PET-OMAD-S (machine-learned potential) gives CoPdSe3 (space group R3c) (remark: without LO-TO splitting) a highest Γ-point phonon frequency of 254 cm^-1.

LAK predicts that PtIr3Al4 (space group Im-3m) has a N(E) within ~0.2 eV of EF of 0.486 states/eV per atom.

DFT (LDA) gives Ge2Hf3 (space group P4/mbm) (external pressure of 10 GPa) a N(E) within ~0.2 eV of EF of 0.678 states/eV per atom.

MACE-MPA-0 (machine-learned potential) predicts that alpha-alane (AlH3) (external pressure of 15 GPa) has a cell volume per atom of 6.9 A^3/atom. Experiment gives AlH3 (Pnnm) at ambient pressure a volume of 9.52 Å³/atom (293 K, diffraction).

DFT (LDA) gives B2V3 (space group P4/mbm) (+1.6% equibiaxial strain in (001), other strain components zero) a theoretical band gap Eg of 0.00 eV. When unstrained B2V3 (P4/mbm) is measured, the band gap is 0 eV (metallic, no gap).

BLYP predicts that Mg2O4Ti (space group P-3m1) (in the Mg2SiO4 lattice) has a mh* (harmonic average over directions) of 2.224 m_0.

vdW-DF-cx predicts that Ag5Cu3 (space group I4mm) (remark: doubtful: it includes the strain energy of another functional's geometry) has a formation enthalpy of 0.07 eV per atom.

hybrid DFT (HSE06) gives AlCd2CuTe4 (space group I-42m) a cell volume per atom of 31.3 A^3/atom.